Q: What does WC give for TiNbCN in P3m1, No. 156?
A: The DOS near EF (about ±0.2 eV) is 0.737 states/eV per atom and the average electron speed at the Fermi level is 2.466 10⁵ m/s.

Q: What does DFT-r2SCAN give for TiSiN in I-4m2?
A: The DOS near EF (about ±0.2 eV) is 0.705 states/eV per atom.

Q: What does DFT-r2SCAN give for B2 ScPt in Pm-3m?
A: The DOS near EF (about ±0.2 eV) is 0.533 states/eV per atom, the average electron speed at the Fermi level is 8.071 10⁵ m/s, the directionally averaged bare plasma frequency is 7.461 eV and the ⟨ρλ⟩ (orientational average) is 7.508 10⁻¹⁶ Ω m².

Q: What does DFT-r2SCAN give for LiCu2Ge in Fm-3m, No. 225?
A: The DOS near EF (about ±0.2 eV) is 0.222 states/eV per atom and the average electron speed at the Fermi level is 11.13 10⁵ m/s.

Task: estimate the DFT-PBEsol result for purple plague (AuAl2).
Answer: DOS near EF (about ±0.2 eV) 0.297 states/eV per atom, average electron speed at the Fermi level 11.10 10⁵ m/s, GH 41.49 GPa, Hill Young's modulus EH 111.2 GPa, stiffness matrix element C11 153.9 GPa and stiffness matrix element C12 96.12 GPa

Q: What does revPBE give for Ti3W3Al2 in R32, No. 155?
A: The DOS near EF (about ±0.2 eV) is 1.109 states/eV per atom.

Q: What does DFT-r2SCAN give for B1 LaS ((001)-plane biaxial strain: -2.4%)?
A: The DOS near EF (about ±0.2 eV) is 0.527 states/eV per atom, the average electron speed at the Fermi level is 7.412 10⁵ m/s, the directionally averaged bare plasma frequency is 6.012 eV, the ħω_p,ab is 6.113 eV, the Drude plasma frequency for light polarized along c is 5.806 eV and the ⟨ρλ⟩ (orientational average) is 11.09 10⁻¹⁶ Ω m².

Task: estimate the DFT-PBEsol result for body-centered tetragonal In (P = 4 GPa).
Answer: DOS near EF (about ±0.2 eV) 0.431 states/eV per atom, average electron speed at the Fermi level 16.10 10⁵ m/s, GH 7.39 GPa, Hill Young's modulus EH 21.36 GPa, stiffness matrix element C11 72.45 GPa and stiffness matrix element C12 57.44 GPa
Measurements on In (I4/mmm) at ambient pressure find a shear modulus of 3.6 GPa. Measurements on In (face-centered tetragonal, I4/mmm) at ambient pressure find a Young's modulus of 11 GPa (298 K). Measurements on In (tetragonal, I4/mmm) at ambient pressure find a C11 of 45.3 GPa (single crystal) and a C12 of 40.06 GPa (single crystal, 300 K, adiabatic).

Task: estimate the PBE+SOC result for Nb3Ag in Pm-3m, No. 221 (in the unit cell of W3Ag).
Answer: DOS near EF (about ±0.2 eV) 1.138 states/eV per atom and average electron speed at the Fermi level 4.264 10⁵ m/s

Q: What does PBE+SOC give for LiAg in Pm-3m (on the lattice of ScAg)?
A: The DOS near EF (about ±0.2 eV) is 0.306 states/eV per atom.

Task: estimate the RPBE result for hexagonal close-packed Mg (P = 6 GPa).
Answer: DOS near EF (about ±0.2 eV) 0.367 states/eV per atom, average electron speed at the Fermi level 9.774 10⁵ m/s, directionally averaged bare plasma frequency 7.472 eV, ħω_p,ab 7.264 eV, Drude plasma frequency for light polarized along c 7.870 eV and ⟨ρλ⟩ (orientational average) 10.00 10⁻¹⁶ Ω m²

Q: What does DFT (LDA) give for Li in Fm-3m?
A: The DOS near EF (about ±0.2 eV) is 0.505 states/eV per atom, the average electron speed at the Fermi level is 7.810 10⁵ m/s, the directionally averaged bare plasma frequency is 6.582 eV and the ⟨ρλ⟩ (orientational average) is 9.416 10⁻¹⁶ Ω m².
In experiments on Li (Im-3m), the plasma energy is 6.4 eV (Drude fit to optical data).

Q: What does DFT (LDA) give for W3Ru in Pm-3m (on the lattice of W3Ni)?
A: The DOS near EF (about ±0.2 eV) is 0.896 states/eV per atom and the average electron speed at the Fermi level is 6.469 10⁵ m/s.

Q: What does DFT-r2SCAN give for AgCu2Al in P-3m1, No. 164?
A: The DOS near EF (about ±0.2 eV) is 0.248 states/eV per atom, the average electron speed at the Fermi level is 8.427 10⁵ m/s, the GH is 43.63 GPa, the Hill Young's modulus EH is 117.3 GPa, the stiffness matrix element C11 is 177.2 GPa and the stiffness matrix element C12 is 104.6 GPa.

Q: What does DFT-PBEsol give for gamma-TiAl in P4/mmm (at 5 GPa)?
A: The DOS near EF (about ±0.2 eV) is 0.875 states/eV per atom, the average electron speed at the Fermi level is 3.815 10⁵ m/s, the directionally averaged bare plasma frequency is 5.088 eV, the ħω_p,ab is 5.254 eV, the Drude plasma frequency for light polarized along c is 4.739 eV and the ⟨ρλ⟩ (orientational average) is 8.302 10⁻¹⁶ Ω m².

Q: What does DFT-r2SCAN give for B2 RuAl in Pm-3m, No. 221 (uniaxially strained by -1.6% along [110])?
A: The DOS near EF (about ±0.2 eV) is 0.737 states/eV per atom, the average electron speed at the Fermi level is 5.897 10⁵ m/s, the directionally averaged bare plasma frequency is 8.098 eV, the ⟨ρλ⟩ (orientational average) is 5.516 10⁻¹⁶ Ω m², the E(ε) − E(0) is 3.459 meV atom⁻¹ and the applied uniaxial stress (σ > 0 for tension) is -5.248 GPa.

Task: estimate the DFT-r2SCAN result for HfVGe2 in P4/mmm, No. 123 (remark: not the ground state).
Answer: DOS near EF (about ±0.2 eV) 0.451 states/eV per atom, average electron speed at the Fermi level 2.975 10⁵ m/s, spin polarization near EF 51.71 % and largest single-site spin moment (m_max) 1.387 Bohr magnetons

Q: What does DFT-r2SCAN give for Nb (P = 6 GPa)?
A: The DOS near EF (about ±0.2 eV) is 1.411 states/eV per atom and the average electron speed at the Fermi level is 6.023 10⁵ m/s.

Task: estimate the optB88-vdW result for B2 MgAg in Pm-3m.
Answer: DOS near EF (about ±0.2 eV) 0.282 states/eV per atom, average electron speed at the Fermi level 12.89 10⁵ m/s, directionally averaged bare plasma frequency 8.554 eV and ⟨ρλ⟩ (orientational average) 9.148 10⁻¹⁶ Ω m²

Q: What does DFT-PBEsol give for MoPdSi2 in P4/mmm, No. 123?
A: The DOS near EF (about ±0.2 eV) is 0.546 states/eV per atom, the average electron speed at the Fermi level is 3.928 10⁵ m/s, the GH is 35.17 GPa, the Hill Young's modulus EH is 99.64 GPa, the stiffness matrix element C11 is 260.9 GPa and the stiffness matrix element C12 is 198.7 GPa.

Q: What does DFT-PBE give for Nb2CN in P4/mmm, No. 123?
A: The DOS near EF (about ±0.2 eV) is 0.415 states/eV per atom and the average electron speed at the Fermi level is 8.319 10⁵ m/s.

Task: estimate the DFT-r2SCAN result for ordered Ta0.75Nb0.25C in Pm-3m, No. 221 (remark: doubtful).
Answer: DOS near EF (about ±0.2 eV) 0.305 states/eV per atom

Q: What does DFT-PBEsol give for MgPt in P-6m2, No. 187?
A: The DOS near EF (about ±0.2 eV) is 0.461 states/eV per atom, the average electron speed at the Fermi level is 8.055 10⁵ m/s, the GH is 42.76 GPa, the Hill Young's modulus EH is 116.0 GPa, the stiffness matrix element C11 is 168.3 GPa and the stiffness matrix element C12 is 115.4 GPa.

Q: What does DFT-r2SCAN give for B11 ZrAg in P4/nmm (+3.6% uniaxial strain along [110])?
A: The DOS near EF (about ±0.2 eV) is 0.541 states/eV per atom, the average electron speed at the Fermi level is 4.726 10⁵ m/s, the directionally averaged bare plasma frequency is 4.307 eV, the ⟨ρλ⟩ (orientational average) is 14.16 10⁻¹⁶ Ω m², the E(ε) − E(0) is 10.84 meV atom⁻¹ and the applied uniaxial stress (σ > 0 for tension) is 4.849 GPa.

Task: estimate the SCAN result for RhCuAl2 in P4/mmm, No. 123.
Answer: DOS near EF (about ±0.2 eV) 0.272 states/eV per atom and average electron speed at the Fermi level 7.798 10⁵ m/s

Q: What does DFT-r2SCAN give for TaN in P-62m (at 3 GPa)?
A: The DOS near EF (about ±0.2 eV) is 0.084 states/eV per atom, the directionally averaged bare plasma frequency is 3.268 eV, the ħω_p,ab is 3.283 eV, the Drude plasma frequency for light polarized along c is 3.239 eV, the ⟨ρλ⟩ (orientational average) is 35.97 10⁻¹⁶ Ω m² and the ρλ figure of merit for basal-plane transport is 34.60 10⁻¹⁶ Ω m².

Task: estimate the PW91 result for Na2F in P-3m1, No. 164.
Answer: DOS near EF (about ±0.2 eV) 0.159 states/eV per atom and average electron speed at the Fermi level 8.234 10⁵ m/s

Task: estimate the DFT (LDA) result for PtCu3 in Pm-3m (-0.75% biaxial strain in the (111) plane).
Answer: DOS near EF (about ±0.2 eV) 0.461 states/eV per atom and average electron speed at the Fermi level 5.206 10⁵ m/s

Q: What does DFT-r2SCAN give for SrPt2 in Fd-3m, No. 227?
A: The DOS near EF (about ±0.2 eV) is 0.621 states/eV per atom.

Task: estimate the DFT-PBE result for TiAl2 in Fm-3m, No. 225.
Answer: DOS near EF (about ±0.2 eV) 0.666 states/eV per atom, average electron speed at the Fermi level 4.055 10⁵ m/s, GH 7.91 GPa, Hill Young's modulus EH 22.89 GPa, stiffness matrix element C11 82.11 GPa and stiffness matrix element C12 65.70 GPa

Q: What does WC give for TiCu2Pt in Fm-3m?
A: The DOS near EF (about ±0.2 eV) is 1.104 states/eV per atom and the average electron speed at the Fermi level is 2.898 10⁵ m/s.

Q: What does DFT (LDA) give for LiGaGe in F-43m, No. 216 (in the unit cell of LiAlGe)?
A: The DOS near EF (about ±0.2 eV) is 0.032 states/eV per atom.